First-principles data

Task: estimate the LDA result for stannite-type Cu2ZnGeSe4 (+1% (001) biaxial strain).
Answer: computed energy band gap 0.00 eV
Measurements on unstrained Cu2ZnGeSe4 (phase not stated) find a band gap of 1.63 eV (direct).

Task: estimate the GGA-PBE result for NbTa3Ge4 in Pmmm.
Answer: V/N 17.0 Å³ per atom

Task: estimate the PET-OMAD-S (machine-learned potential) result for Sc3Ga3WO12 (scandium gallium tungsten oxide) in R3, #146.
Answer: elastic modulus C44 69.44 GPa, isotropic Poisson ratio (VRH) 0.355, polycrystalline P-wave velocity 5.932 km/s, aggregate shear-wave velocity VS 2.815 km/s and Debye characteristic temperature from elastic data 426.9 K

Task: estimate the EAM (force field) result for the Ti-W compound Ti2W5 in Fmmm, #69 (remark: without LO-TO splitting).
Answer: highest phonon wavenumber at q = 0 (without LO–TO splitting) 274 cm⁻¹

Q: What does revPBE give for BaSi2 (barium silicide) in I41/amd, #141?
A: The electronic density of states near the Fermi level (within about 0.2 eV) is 0.328 states/eV per atom.

Task: estimate the GGA-PBEsol result for a sheet of InS.
Answer: average nearest-neighbor distance 2.515 Å, distance between the outermost atomic planes 5.154 Å, a-axis length 3.838 Å and mean bond length between the S site and its 3 nearest neighbours 2.515 Å

Task: estimate the GGA-PBEsol result for Zr2TiTaSi4 in Pmm2.
Answer: formation energy per atom -0.56 eV/atom

Q: What does GGA-PBEsol give for CoAgCu in Imm2 (at 6 GPa)?
A: The longest Cu bond length in the first coordination shell is 2.859 Å and the volumetric change is -3.481 %.

Q: What does PET-OMAD-S (machine-learned potential) give for Nb3Ta3PtAl in R3 (+1.5% biaxial strain in the (0001) plane)?
A: The elastic strain energy is 5.575 meV per atom and the average in-plane stress (tensile positive) is 3.523 GPa.

Task: estimate the vdW-DF-cx result for ZrSSe in P-6m2, #187 (remark: doubtful).
Answer: electronic density of states near the Fermi level (within about 0.2 eV) 0.238 states/eV per atom

Q: What does rigid-ion Morse (force field) give for Ca4ZnO5 in I4/mmm (-3% uniaxial strain along [001])?
A: The elastic strain energy is 10.79 meV per atom and the uniaxial tensile stress (negative in compression) is -9.491 GPa.

Task: estimate the GGA-PBEsol result for cubic spinel CuCr2O4.
Answer: magnetic moment 0.71 μB per atom
Experiment gives CuCr2O4 (spinel) a saturation moment per atom of 0.103 μB (4.2 K, at 10 kOe).

Q: What does PET-OMat-S (machine-learned potential) give for Al3Sb (aluminum antimonide) in I4/mmm, #139?
A: The V/N is 20.0 Å³ per atom.

Task: estimate the r²SCAN result for Zn2HfSnO6 (zinc hafnium tin oxide) in R3, #146 (+0.8% (10-10) biaxial strain).
Answer: computed energy band gap 3.06 eV

Q: What does PBE+D3(BJ) give for GaYN2 (gallium yttrium nitride) in P-4m2, #115?
A: The elastic modulus C13 is 115.0 GPa, the elastic modulus C33 is 166.3 GPa and the elastic modulus C44 is 27.59 GPa.

Q: What does GGA-PBEsol give for MgInAlO4 (magnesium indium aluminum oxide) in R3m, #160 (+0.5% [0001] uniaxial strain)?
A: The avg. transverse strain εT is -0.147 %.

Task: estimate the GGA-PBEsol result for Cu2ScAlO4 (copper scandium aluminum oxide) in P-3m1, #164.
Answer: compression modulus 160 GPa

Task: estimate the GGA-PBEsol result for Co4C2AsCl in P-6m2, #187 (P = 2 GPa).
Answer: V/N 10.5 Å³ per atom

Task: estimate the GGA-PBE result for PbAl2O4 (lead aluminum oxide) in Cc, #9 (in the PbGa2O4 lattice) (remark: doubtful).
Answer: CBM effective mass 0.88 m_0

Q: What does rev-vdW-DF2 give for Ge2Y2Te5 in P-3m1 (+1.5% biaxial strain in the (0001) plane)?
A: The ε⊥ (normal to the (0001) plane) is -1.002 %.

Q: What does vdW-DF-C09 give for Na4AsBr in I4/mmm (remark: without LO-TO splitting)?
A: The highest phonon wavenumber at q = 0 (without LO–TO splitting) is 229 cm⁻¹.

Task: estimate the r²SCAN result for A15 Mo3Ir (ε_biax = +2.4% in the (001) plane, all other strains zero).
Answer: electronic density of states near the Fermi level (within about 0.2 eV) 1.175 states/eV per atom

Task: estimate the GGA-PBE result for SnGeSi2O8 in P1 (+1.5% uniaxial strain along [001]).
Answer: V/N 18.6 Å³ per atom

Q: What does SevenNet-l3i5 (machine-learned potential) give for ThOS in P4/nmm, #129?
A: The VRH shear modulus G is 55.85 GPa, the modulus of elasticity (Hill average) is 146.1 GPa, the elastic modulus C11 is 217.5 GPa, the elastic modulus C12 is 87.96 GPa, the elastic modulus C13 is 90.02 GPa and the elastic modulus C33 is 177.7 GPa.

Task: estimate the r²SCAN result for Co2C in Pnnm.
Answer: V/N 8.9 Å³ per atom
In experiments on it, the volume is 9.38 Å³/atom (diffraction).

Task: estimate the MACE-MPA-0 (machine-learned potential) result for Mg2CdZn3O6 (magnesium cadmium zinc oxide) in P3m1, #156 (ε_biax = +3% in the (0001) plane, all other strains zero).
Answer: elastic strain energy 16.76 meV per atom and average in-plane stress (tensile positive) 6.420 GPa

Q: What does PET-OMAD-S (machine-learned potential) give for TiTaN2 (titanium tantalum nitride) in I41/amd, #141?
A: The formation energy per atom is -1.56 eV/atom.

Q: What does r²SCAN give for Ru4PbSi3 in R3?
A: The formation energy per atom is -0.22 eV/atom.

Q: What does GFN1-xTB (tight binding) give for BN in P63/mmc, #194?
A: The V/N is 9.2 Å³ per atom.
Experiment gives it a volume of 9.04 Å³/atom (diffraction).

Q: What does TPSS give for Ni3GeSi2 in Pm (remark: doubtful: it includes the strain energy of another functional's geometry)?
A: The formation energy per atom is -0.40 eV/atom.

Task: estimate the WC result for Tl2Se (thallium selenide) in P63/mmc, #194 (P = 0.5 GPa).
Answer: computed energy band gap 0.00 eV

Q: What does GGA-PBEsol give for SnHgSTe in Pmm2, #25?
A: The V/N is 27.0 Å³ per atom.